Calculated properties

Task: estimate the PBE+D3 result for O₂Si (C2) (remark: doubtful).
Answer: harmonic mean of the directional hole effective masses 5.000 m₀

Q: What does LAK give for MgS₃Se₂Zn₄ (R3m)?
A: The computed VBM–CBM gap is 2.75 eV.

Q: What does GLLB-SC give for a sheet of Al6Se5S (remark: doubtful)?
A: The me* is 0.60 m₀.

Task: estimate the GFN1-xTB (tight binding) result for ordered ZrS₀.₅Se₁.₅ (P3m1) (remark: doubtful: it relaxed to a cell whose proportions differ from the given one's by over 8%; without LO-TO splitting).
Answer: highest Γ-point phonon frequency 284 cm⁻¹

Q: What does MACE-MPA-0 (machine-learned potential) give for ordered PbSe₀.₅Te₀.₅ (P4mm) (uniaxial strain ε = -0.5% along [001]) (remark: without LO-TO splitting)?
A: The highest Γ-point phonon frequency is 99 cm⁻¹.

Task: estimate the optB88-vdW result for tetragonal Si₂W (I4/mmm).
Answer: lowest zone-center optical phonon frequency (negative if imaginary) 240.1 cm⁻¹

Q: What does PBEsol give for RbLiTa2O6 (Pmm2) (+1% uniaxial strain along [100])?
A: The atomic volume is 12.8 A^3/atom.

Q: What does PET-MAD-S 1.6+D3(BJ) (machine-learned potential) give for rock salt SrTe?
A: The bulk modulus B0 is 37 GPa.
Measurements on SrTe (Fm-3m) find a bulk modulus of 40 GPa (powder, high-pressure X-ray diffraction).

Task: estimate the r²SCAN result for BaFe₂O₉V₂ (Cmc2₁).
Answer: magnetic moment 0.00 μB/atom

Q: What does PBEsol give for ordered Pd₂Ge₀.₇₅Si₀.₂₅ (Pmm2)?
A: The average DOS within approximately ±0.4 eV of the Fermi level is 0.454 states/eV per atom.

Q: What does PET-OMat-S (machine-learned potential) give for O₆SnSr₂Ta (P4/mmm) (at 2.5 GPa)?
A: The atomic volume is 13.8 A^3/atom.

Q: What does vdW-DF give for ordered Zr₀.₃₇₅Hf₀.₆₂₅Si (Pmm2) (at 2 GPa)?
A: The computed VBM–CBM gap is 0.00 eV.